{"formula": "Lu2OSeF2", "sg": "R-3m", "case": "-2% isotropic strain within the (11-20) plane", "xc": "r²SCAN", "lattice constant c [Å]": 40.92, "density [g/cm³]": 9.281, "mean distance to the nearest neighbour [Å]": 2.300, "shortest distance from F to its first shell of neighbours [Å]": 2.195, "longest distance from F to its first shell of neighbours [Å]": 2.499, "strain normal to the (11-20) plane [%]": 1.672}
{"formula": "BaAl2B2O7", "sg": "R32", "observed": "a = 5.001, c = 24.378 Å", "xc": "r²SCAN", "remark": "doubtful", "lattice constant c [Å]": 21.99}
{"formula": "hcp Rb", "xc": "r²SCAN", "remark": "doubtful", "lattice constant c [Å]": 8.389}
{"formula": "α-cristobalite GeO2", "sg": "P4_12_12", "case": "+1.5% [100] uniaxial strain", "observed": "unstrained GeO2 (phase not stated): density 4.228 g/cm³ (298 K); unstrained GeO2 (α-cristobalite type, P41212): a = 4.99, c = 7.06 Å", "xc": "r²SCAN", "lattice constant c [Å]": 7.090, "density [g/cm³]": 3.890, "mean distance to the nearest neighbour [Å]": 1.744, "shortest distance from O to its first shell of neighbours [Å]": 1.743, "longest distance from O to its first shell of neighbours [Å]": 1.746, "mean transverse strain [%]": -0.175}